Computed values

Task: estimate the r2SCAN linear response, Monte Carlo result for Co1 F4 Rb1 in No. 14 (transition: Néel).
Answer: Néel temperature from linear-response theory 210 K

Task: estimate the r2SCAN linear response, Monte Carlo result for Fe2 Pb1 Se4 in No. 97 (transition: Néel).
Answer: Néel temperature from linear-response theory 573 K

Q: What does r2SCAN linear response, Monte Carlo give for NdCrS3 in Pnma?
A: The Néel temperature from linear-response theory is 124 K.

Task: estimate the r2SCAN linear response, Monte Carlo result for Ba2 Cr1 O6 Os1 in No. 187.
Answer: Néel temperature from linear-response theory 564 K

Task: estimate the PBE+U linear response, Monte Carlo result for Ba1 Cu1 Hg1 O4 Sr1 in No. 99 (transition: Néel).
Answer: Néel temperature from linear-response theory 192 K

Q: What does r2SCAN linear response, Monte Carlo give for Li2 O3 Tc1 in No. 12?
A: The Néel temperature from linear-response theory is 453 K.

Q: What does r2SCAN linear response, Monte Carlo give for rock-salt MnTe in Fm-3m?
A: The Néel temperature from linear-response theory is 76 K.
Measurements on MnTe (phase not stated) find a Néel temperature of 307 K (hexagonal layered magnetic-ion lattice).

Q: What does r2SCAN linear response, Monte Carlo give for Sr3Fe2O5Cl2 in I4/mmm?
A: The Néel temperature from linear-response theory is 546 K.
Experiment gives it a Néel temperature of 590 K (by neutron diffraction, on a powder).